Simulation summary

formula  symmetry  system  method  result  lab value
tetragonal Ba3La  No. 123  -  DFT-r2SCAN  mean Fermi velocity 3.131 10⁵ m/s  -
tetragonal Ti2RuZn  No. 123  -  AM05  density of states within about 0.2 eV of the Fermi level 0.436 states/eV per atom; mean Fermi velocity 3.090 10⁵ m/s  -
tetragonal Si6MoWCo4  No. 139  -  DFT-PBEsol  formation energy -0.35 eV/atom  -
rhombohedral In4LiI5  No. 166  -  HISS+SOC  calculated smallest direct gap 1.949 eV; hole mass (harmonic mean over directions) 0.282 m_e  -
rhombohedral BSiPN4  No. 146  (10-10) plane strained biaxially by +4.5%, remaining dimensions unchanged  sX-LDA  calculated band gap 4.88 eV  -
tetragonal MgCdHg2Te4  No. 111  -  DFT-HSE06  volume 34.9 Å³/atom  -
3R-MoTe2  R3m  at 6 GPa  rev-vdW-DF2  volume 23.1 Å³/atom  MoTe2 (P63/mmc) at ambient pressure: volume 24.96 Å³/atom (diffraction)
rhombohedral NaDyS2  No. 166  (11-20) plane strained biaxially by +2%, remaining dimensions unchanged  DFT-PBEsol  lowest optical phonon at the zone centre (negative if imaginary) 104.8 cm⁻¹  -
hexagonal ZrWIr6  No. 187  -  DFT-r2SCAN  resistivity from phonons at 300 K (in the basal plane) 11.79 μΩ cm; resistivity from phonons at 300 K (along c) 9.806 μΩ cm; electron-phonon coupling constant λ 0.256; electrons' mean free path at 300 K 14.09 nm  -
rhombohedral ordered Ga0.25Al0.75N  No. 160  under biaxial strain of +2% in the (0001) plane  GW (G₀W₀@PBE)  calculated smallest direct gap 4.351 eV  Ga0.25Al0.75N (alloy, wurtzite, P63mc): band gap 5.25 eV (film, 300 K, deep-UV photoluminescence)
hexagonal YPd2Al  No. 194  shear strain of +1.12% between the [11-20] and [1-100] directions  WC  calculated band gap 0.00 eV  -
BiSbIn2O6  Pmn21  -  DD-RSH-CAM+SOC  calculated smallest direct gap 3.589 eV  -
tetragonal Cs2Mg2PAs  No. 99  -  PET-MAD-S 1.6 (machine-learned potential)  lowest optical phonon at the zone centre (negative if imaginary) 59.60 cm⁻¹; mean lattice thermal conductivity at 300 K 2.206 W/(m K); lattice thermal conductivity across the c axis at 300 K 2.872 W/(m K); lattice thermal conductivity along the c axis at 300 K 0.875 W/(m K); mean lattice thermal conductivity at 300 K with a single isotope of each element 2.229 W/(m K)  -
tetragonal La2AsTe  No. 123  in the La2AsSe lattice  DFT (LDA)  density of states within about 0.2 eV of the Fermi level 0.361 states/eV per atom; mean Fermi velocity 7.203 10⁵ m/s  -
trigonal CGeSi4  No. 156  -  DFT-PBEsol  shear modulus (Hill average) 57.48 GPa; Young's modulus (Hill average) 144.7 GPa; elastic constant C11 160.5 GPa; elastic constant C12 61.30 GPa; elastic constant C13 55.00 GPa; elastic constant C33 249.0 GPa  -
rhombohedral Mg2Zn3STe4  No. 160  -  PET-OMat-S (machine-learned potential)  lowest optical phonon at the zone centre (negative if imaginary) 25.11 cm⁻¹  -